Computed values

InCrTeO6 (P-31c) | r2SCAN+U | volume 11.4 Å³ per atom
Ti2Ru2PtTe (I4/mmm) | r2SCAN meta-GGA | volume 19.2 Å³ per atom
Pt3Cu2Au3B (P-62m) | r2SCAN meta-GGA | volume 14.3 Å³ per atom
Cs3CoFeWN4 (P-1) | r2SCAN meta-GGA | volume 23.9 Å³ per atom
Ni3PtN (Pm-3m) | DFT (PBEsol) | volume 10.5 Å³ per atom
MgNi3B (Pm-3m) | r2SCAN+rVV10 | volume 11.1 Å³ per atom
Ba2Sr2Cu2MgScO5TeSeF (P4/nmm) | HSE06+D3 | volume 16.7 Å³ per atom
ScTi3S6 (P-1) | r2SCAN meta-GGA | volume 19.2 Å³ per atom
Ru3BiSb5 (Pc) | r2SCAN+rVV10 | volume 21.7 Å³ per atom
cadmium phosphorus triselenide (R-3) | r2SCAN+rVV10 | volume 24.9 Å³ per atom
Sb4Te (P-3m1) | r2SCAN+D4 | volume 31.3 Å³ per atom
LiTa4B5 (Cmcm) | r2SCAN meta-GGA | volume 11.1 Å³ per atom
indium(I) iodide (Fm-3m) | HSE06 hybrid DFT | volume 43.7 Å³ per atom; vs lab value: InI (Cmcm): volume = 37.20 Å³/atom (diffraction)
Mg8Hg3MoTe12 (P1) | r2SCAN+rVV10 | volume 33.6 Å³ per atom
Li3Sc4O5 (P-3m1) | r2SCAN+rVV10 | volume 12.5 Å³ per atom
Ge2Se3 (Cmc21) | r2SCAN+rVV10 | volume 25.5 Å³ per atom